DFT results

## CuCNS (space group P63mc), -1% biaxial strain in the (10-10) plane
optPBE-vdW results
average volume per atom: 17.6 Å³ per atom
measured: unstrained CuCNS (Pbca): volume 16.53 Å³/atom (diffraction)

## rhombohedral CaIrGe2 (space group R-3m, no. 166)
DFT-PBEsol results
average volume per atom: 19.0 Å³ per atom

## orthorhombic Y2Sc2AlN5 (space group Immm, no. 71)
PET-OMAD-S (machine-learned potential) results
average volume per atom: 12.0 Å³ per atom

## orthorhombic RbKAu2SeS (space group Amm2, no. 38), (001) plane strained biaxially by -0.5%
hybrid DFT (HSE06) results
calculated smallest valence-to-conduction band gap at the same k-point: 3.102 eV